DFT results

When cubic BaZrO3 (Pm-3m) is calculated with GGA-PBEsol, the average volume per atom is 14.6 Å³ per atom. In experiments on it, the volume is 14.73 Å³/atom (diffraction).
We ran r²SCAN+rVV10 on alpha-GeSe (Pnma) and found that its average volume per atom is 23.8 Å³ per atom. Experimentally, GeSe (Pnma) has a volume of 22.91 Å³/atom (diffraction).
When FLi2 (#164) is calculated with PBE+SOC, the average volume per atom is 12.2 Å³ per atom.
When AlNZr2 MAX phase is calculated with GGA-PBE, the average volume per atom is 16.5 Å³ per atom.
We ran GGA-PBE on Bi3AsO7 (P-1) (+0.5% biaxial strain in the (001) plane) and found that its average volume per atom is 14.9 Å³ per atom.
We ran GGA-PBEsol on hexagonal CW (#187) (-1% (0001) biaxial strain) and found that its average volume per atom is 10.1 Å³ per atom. Measurements on unstrained CW (P-6m2) find a volume of 10.38 Å³/atom (300 K, diffraction).
When ordered NiGe0.125Si0.875 (#6) (-1% (100) biaxial strain) is calculated with MACE-MPA-0 (machine-learned potential), the average volume per atom is 12.2 Å³ per atom.
When NiO3Sc (#99) is calculated with GGA-PBEsol, the average volume per atom is 10.5 Å³ per atom.
We ran GGA-PBE on Al2NiW (#225) and found that its average volume per atom is 13.9 Å³ per atom.
We ran rVV10 on 12R-I2Pb and found that its average volume per atom is 42.8 Å³ per atom. Measurements on I2Pb (R-3m) find a volume of 41.84 Å³/atom (diffraction).
When In3GaN4 (P3m1) (+0.8% uniaxial strain along [0001]) is calculated with GGA-PBE, the average volume per atom is 15.1 Å³ per atom.
We ran MACE-MPA-0 (machine-learned potential) on FePd (#166) (at p = 3 GPa) and found that its average volume per atom is 13.8 Å³ per atom.
We ran LDA on zincblende Si0.5Ge0.5 (#216) (remark: doubtful) and found that its average volume per atom is 20.7 Å³ per atom.
We ran PET-MAD-S 1.6 (machine-learned potential) on Rb2Pd3Se4 (Fddd) (+2% uniaxial strain along [010]) and found that its average volume per atom is 27.4 Å³ per atom.
When ordered CdS0.5Se0.5 (#24) (+1% (001) biaxial strain) is calculated with PET-OMat-S (machine-learned potential), the average volume per atom is 28.1 Å³ per atom.
When ordered Mg0.4Zn0.6O (#8) is calculated with SevenNet-l3i5 (machine-learned potential), the average volume per atom is 12.3 Å³ per atom.
We ran GGA-PBE on AuNiSn2 (#164) and found that its average volume per atom is 20.2 Å³ per atom.
When LuPb2 (I4/mmm) is calculated with PET-OMat-S (machine-learned potential), the average volume per atom is 28.7 Å³ per atom. Experiment gives LuPb2 (I4/mmm) a volume of 30.03 Å³/atom (diffraction).
When Cd6S5Se (#156) is calculated with GGA-PBEsol, the average volume per atom is 25.4 Å³ per atom.
We ran GGA-PBEsol on LaLuO6Ti2 (#121) and found that its average volume per atom is 11.4 Å³ per atom.
We ran GGA-PBE on O9PbSr3Ti2 (#123) and found that its average volume per atom is 13.4 Å³ per atom.
We ran PBE+D3 on In2SeS (P-6m2) and found that its average volume per atom is 28.8 Å³ per atom.
We ran GGA-PBEsol on LaCu2 (P6/mmm) and found that its average volume per atom is 19.8 Å³ per atom. When it is measured, the volume is 20.76 Å³/atom (diffraction).
When Bi2TiAlO6 (Fm-3m) (at 6 GPa) is calculated with GGA-PBEsol, the average volume per atom is 11.0 Å³ per atom.